DFT results

A neutral vacant S site (next to 3 Mo) in VMoS₄ (#187) (24 atoms per supercell) was studied in PBE+D3(BJ), where its average outward displacement of the defect's nearest neighbors equals -0.021 Å and its maximum host-atom displacement equals 0.038 Å.

In experiments on PdCoO2 (R-3m), the work function is 7.8 eV (single crystal, (0001) face, scanning tunnelling microscopy). Within DFT (PBEsol), the (11-20) surface of delafossite PdCoO2 (R-3m) (7.2 Å film) is found to have a work function φ of 4.68 eV.